Calculated properties

Formula & Symmetry & System & Theory & Remark & Result & expt. \\
\hline
ordered MoS$_{0.5}$Se$_{1.5}$ & - & isolated sheet & r2SCAN meta-GGA & doubtful & ionization potential (IP) 5.48 eV & - \\
Tl2As2TiS6 & P-3 & - & GLLB-SC & - & orientationally averaged effective hole mass (harmonic average) 0.583 mₑ & - \\
CrTiCN & Cm, monoclinic & at 4.5 GPa & GGA-PBEsol & - & lattice constant a 5.038 Å; b 2.977 Å; unit-cell edge length c 5.015 Å; density ρ 5.915 g/cm3; mean nearest-neighbour distance 2.041 Å; shortest bond length from C to its first coordination sphere 2.010 Å & - \\
LiCoOSe & R3m, rhombohedral & at 6 GPa & HSEsol & - & calculated minimum direct band gap 3.162 eV & - \\
MgSnP$_{2}$ & R3m, rhombohedral & - & r2SCAN+D3(BJ) & doubtful: it includes the strain energy of another functional's geometry & formation energy per atom -0.34 eV/atom & - \\
PtAu & P-6m2 & +1% uniaxial strain along [0001], other dimensions held & EAM (force field) & - & strain energy per atom 1.411 meV per atom; uniaxial stress (+ tensile, − compressive) 2.773 GPa & - \\
ordered GeSe$_{0.2}$Te$_{0.8}$ & I4/mmm, tetragonal & - & rev-vdW-DF2 & - & volume 26.8 Å3/atom & - \\
Cs$_{2}$Pb$_{2}$H$_{3}$Br$_{3}$ & Pmm2, orthorhombic & - & GGA-PBEsol & doubtful & orientationally averaged effective hole mass (harmonic average) 0.258 mₑ & - \\
ordered Sn$_{0.2}$Si$_{0.8}$C & I-4, tetragonal & - & DFT-LDA & - & orientationally averaged effective hole mass (harmonic average) 0.503 mₑ & - \\
CdZn4Se5 & I-4m2 & - & GGA-PBEsol & - & lattice constant a 4.040 Å; unit-cell edge length c 28.78 Å; density ρ 5.435 g/cm3; mean nearest-neighbour distance 2.464 Å & - \\
V$_{3}$Fe$_{2}$Cd$_{6}$Al$_{2}$ & I-43m, cubic & - & GGA-PBE & - & lattice constant a 9.709 Å & - \\
CaFeO2 & P4/mmm & on the lattice of CaCuO2 & PET-OMat-S (machine-learned potential) & - & shear modulus (VRH average) 64.36 GPa; aggregate Young's modulus Y (VRH) 163.0 GPa; elastic constant C$_{11}$ 241.6 GPa; elastic constant C$_{12}$ 62.28 GPa; elastic constant C$_{13}$ 65.95 GPa; elastic constant C$_{33}$ 182.1 GPa & - \\
Ni$_{6}$SnGeSi & P-6, hexagonal & - & MACE-MPA-0 (machine-learned potential) & - & bulk modulus B 144 GPa & - \\
CsCl-type RuSi & Pm-3m, cubic & -3% [110] uniaxial strain & r2SCAN meta-GGA & - & calculated band gap E$_{g}$ 0.00 eV & unstrained RuSi (P213): band gap = 0.26 eV (electrical transport) \\
W$_{2}$MoCrN$_{4}$ & Cm, monoclinic & - & PET-OMat-S (machine-learned potential) & - & softest optical mode frequency at q = 0 (negative if unstable) 93.66 1/cm & - \\
Nb$_{3}$As & Pm-3n, cubic & shear strain of +3.38% between the [001] and [110] directions & PET-OMat-S (machine-learned potential) & - & strain energy per atom 3.152 meV per atom; shear stress τ 1.754 GPa & - \\